Computed values

InLa₄SbS₉ [P4₁2₁2, no. 92] by HSE06, corrected for spin-orbit coupling => ΔEf -1.8 eV atom⁻¹
chalcopyrite GaCuTe₂ by r2SCAN0 => ΔEf -0.5 eV atom⁻¹ [experimental value: formation enthalpy -168.2 kJ/mol]
Ag₃Ba₄Ge₂₀ [Pm3̄n, no. 223] by optB88-vdW => ΔEf -0.3 eV atom⁻¹
In₂BaO₄ [P2₁/c, no. 14] by revTPSS => ΔEf -1.9 eV atom⁻¹
FeGeO₆H₆ [P1, no. 1] by rVV10 => ΔEf -1.2 eV atom⁻¹
filled skutterudite Fe₄LaSb₁₂ by r2SCAN+D4 => ΔEf -0.2 eV atom⁻¹
δ-Y2S3 [P21/m] by HSE => ΔEf -2.3 eV atom⁻¹ [experimental value: formation enthalpy -1180 kJ/mol (298 K)]
α-SnSe [Pnma, no. 62] by r2SCAN+D3 => ΔEf -0.5 eV atom⁻¹ [experimental value: formation enthalpy -0.459 eV/atom]
KNb3O8 [Cmcm] by RPBE => ΔEf -2.5 eV atom⁻¹
D03 Mn₃Si by MS2 => ΔEf -0.3 eV atom⁻¹ [experimental value: formation enthalpy -0.295 eV/atom (298 K)]
full-Heusler GaFeCo₂ by vdW-DF3-opt2 => ΔEf -0.2 eV atom⁻¹ [experimental value: formation enthalpy -103 kJ/mol (give or take 0.027, at 298 K, by direct synthesis calorimetry)]
ferroelectric LiNbO3 [R3c] by r2SCAN+rVV10 => ΔEf -2.8 eV atom⁻¹ [experimental value: formation enthalpy -1342 kJ/mol, or -2.782 eV/atom (rhombohedral, powder, 298 K, oxide melt solution calorimetry with thermochemical cycle)]
rocksalt GdAs by PBE0 => ΔEf -1.7 eV atom⁻¹ [experimental value: formation enthalpy -74.4 kcal/mol (NaCl structure)]
NiB [Cmcm, no. 63] by GGA-PBEsol => ΔEf -0.3 eV atom⁻¹ [experimental value: formation enthalpy -46 kJ/mol (quoted from thermochemical reference data)]
marcasite-type RuP₂ [Pnnm, no. 58] by r2SCANh => ΔEf -0.8 eV atom⁻¹
ICl [P2₁/c, no. 14] by revPBE+D3 => ΔEf -0.2 eV atom⁻¹ [experimental value: formation enthalpy -8.44 kcal/mol (α, 298 K)]